First-principles data

rVV10 gives carbon dioxide in No. 136 (at 4 gigapascals) a mean atomic volume of 11.3 Å3/atom. In the lab, CO2 (Pa-3) at ambient pressure shows a volume of 14.82 Å³/atom (150 K, diffraction).
MACE-MPA-0 (machine-learned potential) gives TiRhPtZn in No. 119 a mean atomic volume of 14.7 Å3/atom.